Computed values

According to GGA-PBEsol, monoclinic Ag₂Al₂SeS₃ (C2) (-1.5% biaxial strain in the (001) plane) has a volume of 21.2 Å³ per atom.
At the PET-OMat-S (machine-learned potential) level, double perovskite LiLa₂RuO₆ (-2.25% biaxial strain in the (010) plane) shows a volume of 12.4 Å³ per atom. In experiments on unstrained LiLa2RuO6 (P21/c), the volume is 12.20 Å³/atom (diffraction).
At the SevenNet-0 (machine-learned potential) level, monoclinic In₃BN₄ (Pm) shows a volume of 13.4 Å³ per atom.
According to GGA-PBEsol, HfTa2C2Si (P-3m1) (at 2.5 GPa) has a volume of 13.1 Å³ per atom.
According to GFN1-xTB (tight binding), monoclinic Ge₇Sn (Cm) has a volume of 25.2 Å³ per atom.
At the LDA level, orthorhombic PbNi₂O₃ (Cmmm) (remark: doubtful) shows a volume of 12.8 Å³ per atom.
According to PET-OMat-S (machine-learned potential), Sc4Os2InAl (Pmmm) has a volume of 18.9 Å³ per atom.
According to PET-MAD-S 1.6 (machine-learned potential), trigonal Nb₄CN₃ (P3̄m1) (-0.8% biaxial strain in the (11-20) plane) has a volume of 10.7 Å³ per atom.